First-principles data

1. SnPtSe2S2, sheet: hybrid DFT (HSE06) electron affinity 4.56 eV
2. InI, (001)-oriented film, around 12 Å in thickness: HSEsol electron affinity 3.55 eV
3. In₃AlGa₂P₃As₃ [#8], (010) surface plane, 18.3 Å thick layer: r2SCAN+D3(BJ) electron affinity 3.99 eV
4. AlBN₂, 2D form: PBE+D4 electron affinity 1.96 eV
5. zuktamrurite (FeP₂), (010) surface plane, 16.9 Å thick layer: PW91 (remark: doubtful) electron affinity 5.21 eV
6. ordered MgSn₀.₅Si₀.₅N₂ [#82], (100) surface plane, 4.7 Å thick layer: DFT-PBE electron affinity 3.65 eV
7. SnGe5 [P3m1], (11-20) surface, 8.4 Å film, hydrogen-capped: DFT-PBEsol electron affinity 3.82 eV
8. zinc-blende MgSe, (110) surface plane, 12.6 Å thick layer: DFT (r2SCAN) electron affinity 3.13 eV
9. Hf₂TiS₆ [#12], 2D form, thickness 1 layer: PBE+D3(BJ) electron affinity 5.56 eV
10. Si5CGe4 [Imm2], (100) surface, 7.5 Å film: DFT-PBE electron affinity 4.66 eV
11. GaAlO3 [R-3], (11-20) surface, 4.9 Å film: PBE0@PBE electron affinity 4.09 eV
12. pyrite-type PtSb₂, (001) surface plane, 13.1 Å thick layer: DFT (LDA) electron affinity 4.79 eV
13. LiYNCl [#160], (112̄0) surface plane, 3.5 Å thick layer: DFT-PBE electron affinity 1.78 eV
14. wurtzite BP, (101̄0) surface plane, 5.5 Å thick layer: HSE06@PBE electron affinity 4.17 eV
15. Cd₂AsBr [#156], (112̄0) surface plane, 8.3 Å thick layer: DFT-PBE electron affinity 4.49 eV
16. GaAl₂SbAs₂ [#156], (112̄0) surface plane, 4.2 Å thick layer: DFT-PBE electron affinity 3.68 eV
17. AlBAsSb [#160], (112̄0) surface plane, 7.8 Å thick layer: DFT-PBE electron affinity 4.39 eV
18. KNa₂SbS₄ [#121], (001) surface plane, 11.7 Å thick layer: HSE06@PBE electron affinity 3.54 eV
19. anatase TiO2 [I41/amd], (100) surface, 5.7 Å film: DFT-PBEsol electron affinity 4.81 eV [experiment: TiO2 (anatase, I41/amd): electron affinity = 3.9 eV]
20. InSb₃Se₄TeS, 2D form: SCAN (remark: doubtful) electron affinity 4.69 eV
21. InGa₂P₃ [#44], (010) surface plane, 5.9 Å thick layer: revPBE electron affinity 5.01 eV
22. InGaS2 [P-3m1], sheet, 2 layers: PBE+D3 electron affinity 4.63 eV
23. ordered GeSe₀.₅Te₀.₅ [#8], (010) surface plane, 6.1 Å thick layer: DFT (LDA) electron affinity 4.55 eV
24. PbCdSSe [#160], (112̄0) surface plane, 4.1 Å thick layer: DFT-PBE electron affinity 3.22 eV
25. ordered Cd₀.₂Zn₀.₈Se [#119], (100) surface plane, 8.0 Å thick layer: DFT (LDA) electron affinity 4.16 eV
26. 3R-MoS2 [R3m], sheet, 3 layers: rev-vdW-DF2 (remark: doubtful) electron affinity 4.58 eV [experiment: MoS2 (P63/mmc): electron affinity = 4 eV]
27. PbSnSSe [#160], (112̄0) surface plane, 4.3 Å thick layer: DFT (LDA) electron affinity 3.72 eV
28. α-GeSe, 2D form, 2L: DFT (LDA) electron affinity 3.80 eV [experiment: GeSe (Pnma): electron affinity = 4.27 eV (ionisation energy less the band gap)]
29. InB2N3 [R-3c], sheet, 1 layer: DFT (LDA) electron affinity 2.29 eV
30. ordered GaTe₀.₅Se₀.₅ [#160], 2D form, thickness 1 layer: PBE0@PBE (remark: doubtful) electron affinity 3.17 eV
31. ordered Cd₀.₅Mg₀.₅Cl₂ [#12], 2D form, thickness 1 layer: PBE+D3(BJ) electron affinity 3.70 eV
32. ordered Cd₀.₅Zn₀.₅Te [#160], (112̄0) surface plane, 4.4 Å thick layer: DFT-PBEsol electron affinity 3.24 eV